{"compound": "paraelectric antimony sulfoiodide", "system": "germanium-for-antimony substitution, 1 in 8", "method": "r2SCAN+rVV10", "net spin magnetic moment per cell [μ_B]": 1, "maximum spin magnetic moment on a single atom [μ_B]": 0.227}
{"compound": "marcasite iron ditelluride", "measured": "band gap = 0.35 eV (electrical transport)", "method": "GGA-PBE", "remark": "doubtful: the gap is so narrow that the bands may be crossed or inverted", "calculated bandgap [eV]": 0.1}
{"compound": "Y2TaNbO8", "space_group": "P2", "method": "r²SCAN", "remark": "doubtful: it includes the strain energy of another functional's geometry", "energy of mixing ΔE_mix (reference states: YNbO4 and YTaO4, both in space group P2/c) [meV per atom]": 0.308}
{"compound": "Cd2ZnTe3", "space_group": "P3m1", "method": "GGA-PBE", "a-axis length [Å]": 4.560, "c-axis lattice parameter [Å]": 11.21}
{"compound": "Ge2Si", "space_group": "I4/mmm", "system": "sheet, 1 layer", "method": "LDA", "electron work function [eV]": 4.5}
{"compound": "(001)-oriented Li2AgSn2 surface", "space_group": "I4_1/amd", "system": "14.9 Å film", "method": "GGA-PBEsol", "electron work function [eV]": 3.9}
{"compound": "CeZrO2S2", "space_group": "R3m", "method": "PBE+D3(BJ)", "elastic tensor component C33 [GPa]": 52.58, "elastic tensor component C44 [GPa]": 7.55, "Poisson's ratio (Voigt–Reuss–Hill average)": 0.316}
{"compound": "(111)-oriented fcc gold surface", "system": "9.4 Å film", "method": "PBEsol+D3(BJ)", "electronic DOS in a window of about ±0.2 eV centered on the Fermi energy [states/eV per atom]": 0.302}
{"compound": "2H-VS2", "space_group": "P63/mmc", "system": "sheet, 2 layers", "method": "rev-vdW-DF2", "magnetic moment [μ_B/atom]": 0.3}
{"compound": "(101)-oriented theta-Al2Cu surface", "system": "7.6 Å film", "method": "GGA-PBE", "electronic DOS in a window of about ±0.2 eV centered on the Fermi energy [states/eV per atom]": 0.371}
{"compound": "ZrTiSe4", "space_group": "P2/m", "system": "sheet, 2 layers", "method": "PBE+D3(BJ)", "cleavage energy [J m-2]": 0.5}
{"compound": "Rh2P (dirhodium phosphide)", "space_group": "Fm-3m", "method": "r²SCAN", "electronic DOS in a window of about ±0.2 eV centered on the Fermi energy [states/eV per atom]": 0.298, "average Fermi velocity [10⁵ m/s]": 9.088}
{"compound": "Mg2Zn5O7", "space_group": "R3m", "system": "Ag substituting for Zn (site 5 of 5), 1 in 15", "method": "r²SCAN", "a-axis length [Å]": 3.234, "c-axis lattice parameter [Å]": 55.52, "⟨d⟩ from the doped site to its 4 NNs [Å]": 2.214, "ΔV/V (per-atom volumes) [%]": 1.383}
{"compound": "Tl3AsO4 (thallium(I) arsenate)", "space_group": "P6_3", "system": "silicon-for-arsenic substitution, 1 in 4", "method": "SevenNet-l3i5 (machine-learned potential)", "ΔE_sub [eV]": -3.3}
{"compound": "KInTe2", "space_group": "I4/mcm", "method": "HSE06@PBE", "calculated bandgap [eV]": 1.7}
{"compound": "(010)-oriented PtNiGe2 surface", "space_group": "Pmc2_1", "system": "12.1 Å film", "method": "PET-OMat-S (machine-learned potential)", "E_surf [J m-2]": 1.4}
{"compound": "GaAlP2", "space_group": "P3m1", "system": "(11-20) surface, 7.7 Å film", "method": "GGA-PBEsol", "VBM depth below vacuum [eV]": 5.7}
{"compound": "YP (yttrium phosphide)", "space_group": "I4/mmm", "measured": "YP (Fm-3m): band gap = 1.0 eV", "method": "GGA-PBEsol", "calculated bandgap [eV]": 0.0}
{"compound": "HfGeSi2O8", "space_group": "Pmm2", "system": "neutral germanium on the silicon site (site 2 of 4), 24-atom cell", "method": "GGA-PBEsol", "average outward relaxation of the first-neighbor shell around the defect [Å]": 0.064, "largest displacement of a host atom [Å]": 0.099}
{"compound": "NbW2Mo2", "space_group": "I4mm", "system": "neutral tungsten vacancy defect (14-fold site), 25-atom cell", "method": "LDA", "electronic DOS in a window of about ±0.4 eV centered on the Fermi energy [states/eV per atom]": 0.633}
{"compound": "MoReS4", "space_group": "Pm", "system": "2D sheet, 2 layers", "method": "r2SCAN+D3(BJ)", "cleavage energy [J m-2]": 0.5}
{"compound": "(11-20)-oriented CoCu3 surface", "space_group": "R-3m", "system": "6.2 Å film", "method": "GGA-PBEsol", "E_surf [J m-2]": 2.1}
{"compound": "BaSrZrTiO6", "space_group": "P4_2/m", "method": "B3LYP", "calculated max. energy gap near EF [eV]": 4.352, "calculated ε(lowest unoccupied) − ε(highest occupied) [eV]": 4.352}
{"compound": "CuO (cupric oxide)", "space_group": "P4_2/mmc", "system": "(101) surface plane, 10.3 Å film", "method": "GGA-PBE", "E_surf [J m-2]": 0.6}